Calculated properties

formula & symmetry & case & method & remark & result & lab value \\
\hline
Nb12O29 & C2/m, No. 12 & - & r2SCAN & - & D(E) averaged from about 0.4 eV below to about 0.4 eV above EF 0.177 states/eV per atom & - \\
Ge2HfSe2Te2 & C2/m & - & r²SCAN+rVV10 & - & calculated bandgap energy 0.0 eV & - \\
GaS (gallium(II) sulfide) & I4/mmm, No. 139 & - & HSE06 & - & calculated Eg (direct) 2.416 eV & GaS (P63/mmc): smallest direct gap 2.92 eV (modulated reflectance at room temperature) \\
CdMnSe2 & R3m & - & SevenNet-0+D3(BJ) (machine-learned potential) & not the ground state & E_f -0.5 eV atom⁻¹ & - \\
CuInSn6 & R-3, No. 148 & - & r2SCAN & doubtful: it relaxed to a cell whose proportions differ from the given one's by over 8% & lowest zone-centre optic mode frequency (negative when imaginary) 31.71 cm-1 & - \\
Ca3Fe2O6 & R-3c, No. 167 & - & HSE06 & - & largest atomic spin magnetic moment 4.096 μ_B & - \\
TiPdGe & P-62m, No. 189 & [0001] axis strained uniaxially by +2.4% & SevenNet-l3i5 (machine-learned potential) & - & cell volume per atom 16 Å3/atom & unstrained TiPdGe (P-62m): volume 15.52 Å³/atom (293 K, diffraction) \\
Ni2AgSn & Amm2, No. 38 & - & PBEsol & - & E_f 0.0 eV atom⁻¹ & - \\
BeZn4Te5 & I-4 & - & v2-sregTM & - & electron effective mass 0.14 mₑ & - \\
LaCu2O4 & I41/a & - & MACE-MPA-0 (machine-learned potential) & - & cell volume per atom 12 Å3/atom & - \\
Na5CuN2 & I4/mmm, No. 139 & - & r2SCAN & - & unit-cell edge length a 6.710 angstrom; c-axis lattice parameter 8.165 angstrom; theoretical density 1.866 g/cc; mean nearest-neighbour distance 2.162 angstrom; minimum first-shell distance around Na 2.238 angstrom; distance from Na to its farthest first-shell neighbor 2.380 angstrom & - \\
TiZr2C2 & Immm, No. 71 & (001)-plane biaxial strain: +3% & r2SCAN & - & D(E) averaged from about 0.2 eV below to about 0.2 eV above EF 0.518 states/eV per atom; energy relative to the unstrained structure 32.19 meV atom⁻¹; mean in-plane normal stress in the tension-positive convention 11.28 GPa & - \\
Cr4CoRh & F-43m, No. 216 & - & SevenNet-l3i5 (machine-learned potential) & - & shear modulus (VRH average) 77.55 GPa; Hill-averaged Young's modulus 206.4 GPa; elastic stiffness coefficient c11 295.6 GPa; elastic stiffness coefficient c12 157.3 GPa; elastic stiffness coefficient c44 83.76 GPa; ν (Hill average) 0.331 & - \\
MgLi2SiS4 & I-42m, No. 121 & - & PET-MAD-S 1.6 (machine-learned potential) & - & cell volume per atom 20 Å3/atom & - \\
Ca3Ag3SbP2 & P-6, No. 174 & fixed Ca3Ag3AsP2 cell & PET-MAD-S 1.6 (machine-learned potential) & - & lowest zone-centre optic mode frequency (negative when imaginary) 73.52 cm-1 & - \\
Mg2Zr2Sc & I4/mmm, No. 139 & - & LDA & - & D(E) averaged from about 0.2 eV below to about 0.2 eV above EF 0.809 states/eV per atom & - \\
MgTi3Fe4 & R-3m, No. 166 & - & PBEsol & - & D(E) averaged from about 0.2 eV below to about 0.2 eV above EF 0.902 states/eV per atom; spin polarization near EF -55.99 %; largest atomic spin magnetic moment 0.579 μ_B & - \\
phenacite-type germanium nitride & - & (11-20)-plane biaxial strain: +3% & DD-r²SCANH & - & calculated bandgap energy 3.8 eV & - \\
Pt2Zn & Fd-3m, No. 227 & - & PBEsol & - & E_f 0.1 eV atom⁻¹ & - \\
4H-Ag & P63/mmc & -1% uniaxial strain along [0001] & PBEsol & - & cell volume per atom 17 Å3/atom & unstrained Ag (P63/mmc): volume 18.04 Å³/atom (diffraction) \\
CsMg2Cd2As3 & Pmmm & - & TASK & - & orientationally averaged effective hole mass (harmonic average) 0.530 mₑ & - \\
Ga2TeSe4 & I4/m, No. 87 & - & CAM-B3LYP & - & calculated Eg (direct) 5.057 eV & - \\
FeCoGa & I4mm & - & WC & - & cell volume per atom 12 Å3/atom & - \\
CrRu2MoN4 & P3m1 & - & MACE-MPA-0 (machine-learned potential) & - & lowest zone-centre optic mode frequency (negative when imaginary) -54.34 cm-1 & - \\
SnAu2SbBi2 & Cm, No. 8 & at 2 gigapascals & r2SCAN & doubtful: the k-mesh, or the interpolation on it, may be too coarse & D(E) averaged from about 0.2 eV below to about 0.2 eV above EF 0.341 states/eV per atom & - \\
Y2TaNbO8 & P2, No. 3 & - & HSE06 & - & calculated bandgap energy 5.1 eV & - \\
Rb2HfCl4Br2 & C2/m, No. 12 & - & HSE06 & doubtful & electron effective mass 1.65 mₑ & - \\
Tl2NaSbO4 & I-4, No. 82 & - & HSE06 & - & electron effective mass 0.63 mₑ & - \\
Mg4Ta2Ni3Pd3 & P4/mmm & - & PBEsol & - & lowest zone-centre optic mode frequency (negative when imaginary) 85.26 cm-1 & - \\
Ba2MnP2O8 & C2/m, No. 12 & (001)-plane biaxial strain: -1.6% & HISS & - & calculated bandgap energy 4.4 eV & - \\
SiF4 (silicon tetrafluoride) & I-43m, No. 217 & at 2 gigapascals & CHGNet 0.3.0+D3(BJ) (machine-learned potential) & - & cell volume per atom 13 Å3/atom & - \\
CdPb4S4Se & R3m, No. 160 & [11-20] axis strained uniaxially by +0.75% & PBEsol & - & electron effective mass 0.14 mₑ & - \\